When Au4Ga3Bi3 (space group P3m1) is calculated with DFT (PBEsol), the mean atomic volume is 23 Å^3/atom.
We ran DFT (PBEsol) on Cd3Zn2S5 (space group I-4m2) and found that its mean atomic volume is 22 Å^3/atom.
When C7H9N (space group C2/c) (at 1.5 GPa) is calculated with r2SCAN+D3(BJ), the mean atomic volume is 8 Å^3/atom. Measurements on C7H9N (C2/c) at ambient pressure find a volume of 9.41 Å³/atom (150 K, diffraction).
We ran DFT (r2SCAN) on ZnCdVN3 (space group Cm) and found that its mean atomic volume is 13 Å^3/atom.